When the (11-20) In2CTe surface [R3m, rhombohedral] (7.9 Å thick film) is calculated with PBEsol+D3(BJ), the ionization potential (IP) is 4.76 eV.
When Pb3SiGe2Cl18 [R32, rhombohedral] is calculated with HSE06@PBE, the calculated bandgap is 3.12 eV.
When the (001) rock-salt GeC surface [Fm-3m, cubic] (8.7 Å thick film) is calculated with revPBE (remark: doubtful: it includes the strain energy of another functional's geometry), the surface formation energy is 0.42 J/m^2.
We ran r²SCAN+D3(BJ)-ATM on vacancy-ordered double perovskite Rb2SnCl6 [Fm-3m, cubic] and found that its low-frequency dielectric constant is 6.0.
We ran PBE+D3(BJ) on a neutral Se vacancy (next to 3 Cd and 1 Zn) in CdZnSe2 [R3m] (under +2% of biaxial strain in the (0001) plane ({111} on the underlying cubic axes), 28-atom cell, from the pure elements) and found that its defect formation energy is 2.19 eV.
We ran vdW-DF2 on the (0001) Sc2O3 surface [R-3c, rhombohedral] (7.1 Å thick film) and found that its calculated bandgap is 4.81 eV. When bulk Sc2O3 (Ia-3) is measured, the band gap is 5.7 eV.
When the (100) KAuS surface [Cmcm, orthorhombic] (12.5 Å thick film) is calculated with PBEsol, the ionization potential (IP) is 4.51 eV.
When the (11-20) surface of InGaN2 [P3m1] (10.1 Å film) is calculated with HSE06@PBE, the calculated Eg (direct) is 1.652 eV. In experiments on In0.5Ga0.5N (alloy, wurtzite, P63mc), the band gap is 1.75 eV (film, 295 K, optical absorption).
We ran PET-MAD-S 1.6 (machine-learned potential) on MgAl3B8 [P6/mmm, hexagonal] and found that its compression modulus is 172 GPa.
When a substitutional lead dopant in Mo [Im-3m, cubic] (substituted fraction x = 1/32) is calculated with LAK, the D(E) averaged from about 0.4 eV below to about 0.4 eV above EF is 0.536 states/eV per atom.
We ran r2SCAN on ordered CdTe0.75S0.25 [Pm-3m, cubic] and found that its volume per atom is 26.4 Å3/atom.
When the (100) α-LiSiNO surface (5.2 Å thick film) is calculated with PBE, the mean NN distance is 1.690 Å, the geometric slab thickness excluding atomic radii is 3.978 Å and the shortest nearest-neighbor distance is 1.577 Å.
When the (11-20) AlB2-type ZrB2 surface [P6/mmm, hexagonal] (4.7 Å thick film) is calculated with r2SCAN, the D(E) averaged from about 0.2 eV below to about 0.2 eV above EF is 0.350 states/eV per atom.
We ran BLYP on ordered Sn0.5Si0.5C [P3m1, trigonal] and found that its calculated maximum gap around the Fermi energy is 0.951 eV and its calculated occupied-unoccupied gap is 0.951 eV.
We ran PBEsol on the (001) FeMoSi2 surface [P2_1, monoclinic] (14.0 Å thick film) and found that its magnetic moment per atom is 0.25 μB per atom.
We ran r2SCAN on a (11-20) film of PtNiAl3 (t ≈ 8 Å, outermost Al atoms replaced with Ge) and found that its calculated bandgap is 0.00 eV.
We ran PBE on the (100) TiNbO4 surface [Cmmm, orthorhombic] (9.9 Å thick film) and found that its E_vac − EF is 4.81 eV.
When the (11-20) surface of RbAsF6 [R-3] (3.8 Å film) is calculated with r2SCAN, the mean NN distance is 1.885 Å, the geometric slab thickness excluding atomic radii is 2.655 Å and the shortest nearest-neighbor distance is 1.739 Å.
We ran r²SCAN+SOC on the (100) TiRuO4 surface [P-42_1m, tetragonal] (9.3 Å thick film) and found that its E_vac − EF is 6.60 eV.
When the (100) Mg3SSe2 surface [I-4m2, tetragonal] (4.1 Å thick film) is calculated with PBEsol, the ionization potential (IP) is 6.16 eV.
When the (100) surface of BaBiO2Cl [Cmcm] (5.8 Å film) is calculated with LDA, the mean NN distance is 2.390 Å, the geometric slab thickness excluding atomic radii is 9.590 Å and the shortest nearest-neighbor distance is 2.052 Å.
We ran PBEsol on the (001) surface of rock-salt TiC [Fm-3m] (10.7 Å film) and found that its D(E) averaged from about 0.2 eV below to about 0.2 eV above EF is 0.162 states/eV per atom.
We ran PET-OMat-S+D3(BJ) (machine-learned potential) on the (010) ordered NbAs0.5P0.5 surface [Pc, monoclinic] (9.6 Å thick film) and found that its surface formation energy is 2.53 J/m^2.
We ran HSE03 on the (11-20) surface of Tl3Br2I [P-6m2] (4.5 Å film) and found that its calculated Eg (direct) is 3.426 eV.
We ran r2SCAN on the (110) zinc-blende Si0.5Ge0.5 surface (7.8 Å slab, dangling bonds saturated with H) and found that its ionization potential (IP) is 4.70 eV.
We ran LDA on a sheet of r-BN [R3m] (4 layers) (remark: doubtful) and found that its ionization potential (IP) is 6.14 eV.
When a substitutional bromine dopant in S [P3_121, trigonal] (1-in-24 doping, with +1.5% equibiaxial strain parallel to (0001)) is calculated with HSE06@PBE, the calculated occupied-unoccupied gap is 1.209 eV, the net μ_spin per cell is 1 Bohr magnetons and the largest on-site spin moment is 0.234 Bohr magnetons.
When ordered Hf0.25Ti0.75O2 [I-42m, tetragonal] is calculated with PBEsol, the max. Γ phonon freq. (computed cell) is 788.8 cm^-1.
We ran PBEsol on W6Mo [C2/m, monoclinic] and found that its volume per atom is 15.6 Å3/atom.
When the (001) monoclinic LaTaO4 surface (7.6 Å thick film) is calculated with r2SCAN (remark: doubtful: it includes the strain energy of another functional's geometry), the surface formation energy is 0.96 J/m^2.
When InGa3AlAs5 [Imm2, orthorhombic] is calculated with PET-MAD-S 1.6 (machine-learned potential), the G_VRH is 36.86 GPa, the polycrystalline Young's modulus (Hill) is 92.52 GPa, the isotropic Poisson ratio (VRH) is 0.255, the theoretical Vickers hardness (Hv, empirical model) is 5.566 GPa, the longitudinal sound velocity vl (polycrystalline) is 4.717 km s⁻¹ and the shear sound speed (polycrystalline) is 2.705 km s⁻¹.
We ran HSE06 on F substituting for O (site 2 of 3) in Li5TaO5 [C2/m] (10% F) (remark: doubtful: the k-mesh, or the interpolation on it, may be too coarse) and found that its net μ_spin per cell is 0.000 Bohr magnetons and its largest on-site spin moment is 0.000 Bohr magnetons.